Simulation summary

| Compound | Symmetry | Case | Theory | Remark | Result | lab value |
|---|---|---|---|---|---|---|
| S$_{4}$SnZr | P2/m, No. 10 | - | HSE06+D3(BJ) | - | volume 21.7 Å³/atom | - |
| HgO$_{2}$Zn | R$\bar{3}$m, No. 166 | - | DFT (PBEsol) | - | energy of formation -0.87 eV/atom | - |
| LaPd$_{2}$Sb$_{2}$Zr | P$\bar{3}$m1, No. 164 | - | DFT (r2SCAN) | - | density of states within about 0.2 eV of the Fermi level 0.518 states/eV per atom | - |
| AlFeHfMo | P4mm, No. 99 | - | SevenNet-0 (machine-learned potential) | - | energy of formation -0.29 eV/atom | - |
| Pt$_{2}$Se$_{3}$Te$_{3}$Ti | P3m1, No. 156 | - | rVV10 | - | bulk modulus 47 GPa | - |
| BaIn2Te4 | P4/nbm | - | DFT (r2SCAN) | - | calculated band gap 1.26 eV | - |
| AlAs$_{3}$Ga$_{3}$P | R3m, No. 160 | external pressure of 2 GPa | DFT (r2SCAN) | without LO-TO splitting | top optical phonon 395 cm-1 | - |
| AlN | R3m | at 5 GPa | WC | - | calculated smallest direct gap 4.490 eV | AlN (F-43m): smallest direct gap 5.93 eV (film, spectroscopic ellipsometry) |
| GaIO$_{6}$Pb | P312, No. 149 | - | sX-LDA | - | calculated smallest direct gap 3.284 eV | - |
| WZr$_{4}$ | I4/m, No. 87 | - | hybrid DFT (HSE06) | - | lowest optical phonon at the zone centre (negative if imaginary) 68.94 cm⁻¹ | - |
| inverse Heusler Mn2FeAl | F-43m | on the lattice of Mn2FeGa | DFT (LDA) | doubtful | net moment 0.29 μB/atom | - |
| Fe$_{2}$MnNi | I4/mmm, No. 139 | +2% (001) biaxial strain | DFT (PBEsol) | doubtful | strain normal to the (001) plane -1.940 % | - |
| PbLa2TiO6 | P21/c | - | SOGGA | doubtful: it includes the strain energy of another functional's geometry | energy of formation -2.86 eV/atom | - |
| Al$_{3}$As$_{2}$InSb$_{2}$ | R3m, No. 160 | - | DFT (PBEsol) | - | energy of formation -0.19 eV/atom | - |
| In$_{6}$NbSbTe$_{4}$ | C2/m, No. 12 | - | DFT (PBEsol) | - | energy of formation 0.02 eV/atom | - |
| BaPbO3 | C2/m | - | DFT (PBEsol) | doubtful | mean electronic relative permittivity 5.320; long-wavelength refractive index (mean over directions) 2.307 | - |